Within HSE06, Cd3ZnSe2Te2 [Cmm2, no. 35] is found to have a calculated minimum direct band gap of 1.422 eV.
Within r2SCANh, TiIn2ZnO6 [R3, no. 146] (-4.5% [0001] uniaxial strain, lateral dimensions fixed) is found to have a calculated minimum direct band gap of 4.089 eV.
Co2LuLaSi2 [Imma, no. 74] (uniaxial strain ∥ [100]: -2.4%) was studied in HSE06 (remark: doubtful), where its calculated minimum direct band gap equals 0.496 eV.
GaInAu2O4 [Pnnm, no. 58] was studied in B1WC (remark: doubtful), where its calculated minimum direct band gap equals 1.009 eV.
BiMgBaF [P4/nmm, no. 129] was studied in HSE06, where its calculated minimum direct band gap equals 1.527 eV. In experiments on it, the band gap is 0.9 eV (LaOAgS-type (1111) tetragonal, powder, diffuse reflectance).
CuPN2 [I-42d, no. 122] was studied in LDA, where its calculated minimum direct band gap equals 2.131 eV.
Cu2CdPbSTe3 [Cm] was studied in HISS (remark: doubtful), where its calculated minimum direct band gap equals 0.477 eV.
Within HSE06, stannite HgCu2GeS4 (shear strain of +2.25% between the [001] and [110] directions) is found to have a calculated minimum direct band gap of 1.109 eV. Measurements on unstrained HgCu2GeS4 (high-temperature orthorhombic, Pmn21) find a band gap of 1.6 eV.
Cu2HgSnS4 [I-42m] (-1.6% uniaxial strain along [100]) was studied in TPSSh, where its calculated minimum direct band gap equals 0.417 eV. Experimentally, unstrained Cu2HgSnS4 (I-42m) has a band gap of 0.9 eV (powder, diffuse reflectance).
Within LDA, SnSrSeO6 [P312, no. 149] (using the SrSnTeO6 cell parameters) is found to have a calculated minimum direct band gap of 1.925 eV.
Within HISS+SOC, InAl3P2SbAs [Amm2] (at 4.5 GPa) is found to have a calculated minimum direct band gap of 0.883 eV.
Within sX-LDA, SrCaMgPSb [Cmc21] (on the lattice of SrCaMgAsSb) is found to have a calculated minimum direct band gap of 1.364 eV.
Within HSE06, beta-TeO3 (under biaxial strain of -4.5% in the (11-20) plane) is found to have a calculated minimum direct band gap of 3.524 eV.
AsTeCl [P6_3mc, no. 186] was studied in HSE06+D3(BJ), where its calculated minimum direct band gap equals 1.616 eV.
Within HSE06, Hg2Cd3Te5 [R3m, no. 160] is found to have a calculated minimum direct band gap of 0.634 eV and a hole effective mass (harmonic mean over directions) of 0.132 m0.
Within HSE06, SrGe4Se5 [Immm, no. 71] is found to have a calculated minimum direct band gap of 1.031 eV.